Computed values

F₆IrK (space group R3̄m), (112̄0)-oriented surface, slab thickness = 3.8 Å
functional: DFT (PBEsol)
maximum spin magnetic moment on a single atom: 0.992 μB

KRbReBr6 (space group F-43m)
functional: DFT-LDA
remark: not the ground state
highest Gamma-point phonon wavenumber of the calculated cell: 224.7 1/cm
maximum spin magnetic moment on a single atom: 2.046 μB

Al₄GaSe₇ (space group Pmn2₁), Al_Se⁰ defect (site 1 of 4), simulation box of 24 atoms
functional: DFT-LDA
average DOS within approximately ±0.4 eV of the Fermi level: 0.144 states/eV per atom

AlAuHfNi (space group P3̄m1)
functional: WC
average DOS within approximately ±0.2 eV of the Fermi level: 0.466 states/eV per atom

Sc2Ni12P7 (space group P-6), Ta substituting for Sc (15-fold site), 1 in 4
functional: DFT (PBEsol)
substitution energy E_sub: 2.09 eV

CuMn₄S₈ (space group F4̄3m), (0 0 1)-oriented surface, slab thickness = 9.2 Å
functional: HSEsol
remark: not the ground state
total magnetic moment per atom: 1.00 Bohr magnetons per atom

CuIrO₄ (space group I4₁md), (1 1 0)-oriented surface, slab thickness = 4.4 Å
functional: DFT-LDA
remark: doubtful: it includes the strain energy of another functional's geometry
E_surf: 1.52 J/m^2

ordered K₀.₅Na₀.₅TaO₃ (space group Amm2), Sn_Ta defect, site fraction 1/6
functional: DFT (r2SCAN)
remark: doubtful
total magnetization of the cell: 0.500 μB
maximum spin magnetic moment on a single atom: 0.044 μB

fergusonite LaNbO₄ (space group C2/c), Mo_La defect, site fraction 1/4
functional: hybrid DFT (HSE06)
remark: doubtful: differences from other cells or methods may come from unequal k-meshes, smearings or other settings
maximum spin magnetic moment on a single atom: 1.920 μB

PdZn5 (space group P-62m), (10-10) surface, 16.3 Å film
functional: DFT (PBEsol)
work function Φ: 4.07 eV

Nb₅Si₃ (space group I4/mcm), Sc_Nb defect (site 3 of 3), dopant: Sc, 10%
functional: OFR2
average DOS within approximately ±0.4 eV of the Fermi level: 0.388 states/eV per atom

Zr2N2O (space group C2/m), (100) surface, 9.5 Å film
functional: DFT-LDA
calculated E_g^dir: 1.362 eV

BaAg2Bi2 (space group P4/nmm)
functional: DFT (PBEsol)
remark: without LO-TO splitting
highest Γ-point phonon frequency: 144 1/cm

La₃LiMgSr (space group I4/mmm)
functional: DFT (r2SCAN)
E_form: 0.06 eV atom⁻¹

La2PdSi3 (space group P6/mmm), As substituting for Si, 1 in 12
functional: hybrid DFT (HSE06)
substitution energy E_sub: -0.42 eV

BiSn₄Te₅ (space group I4/m), (1 1 0)-oriented surface, slab thickness = 7.0 Å
functional: DFT-LDA
work function Φ: 4.00 eV

Pt₅W (space group R32), W_Pt⁰ defect (next to 9 Pt and 3 W), simulation box of 24 atoms
functional: DFT (r2SCAN)
average outward breathing displacement of the defect's nearest neighbours: -0.021 Å
largest displacement magnitude among host-lattice atoms: 0.070 Å

Al₄N₃P (space group Pm)
functional: DFT (PBEsol)
hole effective mass (harmonic mean over directions): 0.380 m_e

S₂Ti (space group P6₃mc)
functional: DFT (r2SCAN)
remark: doubtful: it includes the strain energy of another functional's geometry
E_form: -1.52 eV atom⁻¹
experimental value: S2Ti (hexagonal, P-3m1): formation enthalpy -407.1 kJ/mol, or -1.406 eV/atom (298 K)

Ba₃O₉Y₄ (space group R3), Pb_Y defect (site 2 of 4), site fraction 1/8
functional: hybrid DFT (HSE06)
calculated largest eigenvalue gap in the neighborhood of the Fermi level: 2.256 eV
calculated highest occupied to lowest unoccupied eigenvalue gap: 0.789 eV
maximum spin magnetic moment on a single atom: 0.146 μB
experimental value: undoped Ba3O9Y4 (R3): band gap 5.59 eV (powder, diffuse reflectance)

Sc5As3 (space group P63/mcm)
functional: hybrid DFT (HSE06)
average DOS within approximately ±0.4 eV of the Fermi level: 0.565 states/eV per atom

Rh₅Ru₄ (space group I4/mmm)
functional: DFT-LDA
remark: doubtful: it includes the strain energy of another functional's geometry
E_form: 0.03 eV atom⁻¹

Co₆NbTi (space group P6̄m2), V_Co⁰ defect (site 1 of 2), simulation box of 24 atoms
functional: DFT (PBEsol)
remark: doubtful: the average over energy may be far from the value at the Fermi level itself, and can even change the other way
average DOS within approximately ±0.4 eV of the Fermi level: 1.420 states/eV per atom

Mn₂O₆Zn (space group P3̄1m)
functional: AM05
average DOS within approximately ±0.4 eV of the Fermi level: 0.452 states/eV per atom
spin polarisation in the vicinity of the Fermi level: 96.42 %
maximum spin magnetic moment on a single atom: 2.130 μB